Task: estimate the PBE result for HfN4Nb3 (Pm-3m, No. 221).
Answer: density of electronic states g(E) within roughly 0.2 eV on either side of the Fermi level 0.458 states/eV per atom

Task: estimate the LDA result for C2TaZr (P4/mmm, No. 123) (biaxially strained by +1.6% in the (001) plane, cell otherwise fixed).
Answer: density of electronic states g(E) within roughly 0.2 eV on either side of the Fermi level 0.297 states/eV per atom and average Fermi velocity 7.329 10⁵ m/s

Task: estimate the PBEsol result for fcc Ir (Fm-3m).
Answer: density of electronic states g(E) within roughly 0.2 eV on either side of the Fermi level 0.919 states/eV per atom, average Fermi velocity 7.843 10⁵ m/s, G_Hill 243.9 GPa, VRH Young's modulus 605.3 GPa, elastic modulus C11 648.8 GPa and elastic modulus C12 259.9 GPa
Experimentally, it has a shear modulus of 221 GPa (fcc), a Young's modulus of 528 GPa (fcc), a C11 of 596 GPa (0 K) and a C12 of 242 GPa (single crystal, 300 K).

Task: estimate the r2SCAN result for NbWMoSi6 (Fmm2) (+2.4% biaxial strain in the (001) plane, other dimensions held).
Answer: density of electronic states g(E) within roughly 0.2 eV on either side of the Fermi level 0.289 states/eV per atom and average in-plane normal stress (+ tensile, − compressive) 11.91 GPa

Q: What does PBE give for TaMoIrCo5 (Amm2)?
A: The density of electronic states g(E) within roughly 0.2 eV on either side of the Fermi level is 0.811 states/eV per atom, the spin polarization P close to the Fermi level is 12.02 % and the largest local spin magnetic moment μ_spin is 0.658 μ_B.

Task: estimate the vdW-DF2 result for ordered Hf0.25Ti0.75 (Imm2, No. 44) ([100] axis strained uniaxially by +1.2%).
Answer: density of electronic states g(E) within roughly 0.2 eV on either side of the Fermi level 1.175 states/eV per atom, average Fermi velocity 2.469 10⁵ m/s, total energy per atom referenced to zero strain 1.075 meV/atom and longitudinal stress in uniaxial tension (+) or compression (−) 1.153 GPa

Task: estimate the r2SCAN result for ordered Ge0.25Sn0.75 (C2/m, No. 12) (at 2 GPa).
Answer: density of electronic states g(E) within roughly 0.2 eV on either side of the Fermi level 0.042 states/eV per atom

Q: What does LDA give for γ′-AlCu3 (under biaxial strain of +0.5% in the (010) plane)?
A: The density of electronic states g(E) within roughly 0.2 eV on either side of the Fermi level is 0.333 states/eV per atom.

Q: What does PBEsol give for CoNi4Pd5 (P-6m2) (remark: doubtful)?
A: The density of electronic states g(E) within roughly 0.2 eV on either side of the Fermi level is 1.708 states/eV per atom, the spin polarization P close to the Fermi level is -79.81 % and the largest local spin magnetic moment μ_spin is 1.926 μ_B.

Task: estimate the PBE result for ordered Nb0.5Ta0.5Si (Pmm2, No. 25) ([001] axis strained uniaxially by -2%).
Answer: density of electronic states g(E) within roughly 0.2 eV on either side of the Fermi level 0.392 states/eV per atom, average Fermi velocity 6.781 10⁵ m/s, total energy per atom referenced to zero strain 3.266 meV/atom and longitudinal stress in uniaxial tension (+) or compression (−) -3.295 GPa

Task: estimate the PBEsol result for β′-CuZn.
Answer: density of electronic states g(E) within roughly 0.2 eV on either side of the Fermi level 0.245 states/eV per atom and Tm 843.4 K
As measured, it has a melting point of 1175 K.

Q: What does r2SCAN give for Au3PdSn (P3m1, No. 156) (under biaxial strain of -1.5% in the (0001) plane)?
A: The density of electronic states g(E) within roughly 0.2 eV on either side of the Fermi level is 0.410 states/eV per atom and the average in-plane normal stress (+ tensile, − compressive) is -1.981 GPa.

Q: What does LAK give for AuSSbSe (Amm2, No. 38) (at 1 GPa)?
A: The density of electronic states g(E) within roughly 0.2 eV on either side of the Fermi level is 0.202 states/eV per atom and the average Fermi velocity is 9.125 10⁵ m/s.

Task: estimate the PBE result for CCr2NNb2 (P4mm, No. 99) ([100] axis strained uniaxially by -1.5%).
Answer: density of electronic states g(E) within roughly 0.2 eV on either side of the Fermi level 0.394 states/eV per atom, total energy per atom referenced to zero strain 3.464 meV/atom and longitudinal stress in uniaxial tension (+) or compression (−) -6.713 GPa

Task: estimate the LDA result for ReTa (Cmmm, No. 65) (under uniaxial strain of +1% in the [010] direction, other dimensions fixed).
Answer: density of electronic states g(E) within roughly 0.2 eV on either side of the Fermi level 0.526 states/eV per atom, average Fermi velocity 7.025 10⁵ m/s, total energy per atom referenced to zero strain 2.312 meV/atom and longitudinal stress in uniaxial tension (+) or compression (−) 4.508 GPa

Q: What does r2SCAN give for In2BSb3 (Imm2) (-1.2% uniaxial strain along [001])?
A: The density of electronic states g(E) within roughly 0.2 eV on either side of the Fermi level is 0.047 states/eV per atom, the total energy per atom referenced to zero strain is 0.881 meV/atom and the longitudinal stress in uniaxial tension (+) or compression (−) is -0.779 GPa.

Task: estimate the r2SCAN result for A15 SnZr3.
Answer: density of electronic states g(E) within roughly 0.2 eV on either side of the Fermi level 1.353 states/eV per atom

Task: estimate the LDA result for BGaNP (P3m1, No. 156).
Answer: density of electronic states g(E) within roughly 0.2 eV on either side of the Fermi level 0.218 states/eV per atom

Q: What does LDA give for GeNi6SiTa (P-6, No. 174)?
A: The density of electronic states g(E) within roughly 0.2 eV on either side of the Fermi level is 0.462 states/eV per atom.

Task: estimate the PBEsol result for HMoTi (Cm, No. 8).
Answer: density of electronic states g(E) within roughly 0.2 eV on either side of the Fermi level 0.736 states/eV per atom and average Fermi velocity 3.521 10⁵ m/s

Q: What does WC give for ordered Hf0.5Ti0.5Si (Pmc21, No. 26) ([010] axis strained uniaxially by -2%)?
A: The density of electronic states g(E) within roughly 0.2 eV on either side of the Fermi level is 0.260 states/eV per atom.

Q: What does PBE give for a freestanding sheet of GeIn2Te4 (remark: doubtful)?
A: The density of electronic states g(E) within roughly 0.2 eV on either side of the Fermi level is 0.195 states/eV per atom.

Task: estimate the WC result for Ru2NiCu (R3m).
Answer: density of electronic states g(E) within roughly 0.2 eV on either side of the Fermi level 1.127 states/eV per atom and average Fermi velocity 3.330 10⁵ m/s

Q: What does optB88-vdW+U give for Ba2O6PbSn (P4/mmm, No. 123) (remark: doubtful)?
A: The density of electronic states g(E) within roughly 0.2 eV on either side of the Fermi level is 0.075 states/eV per atom.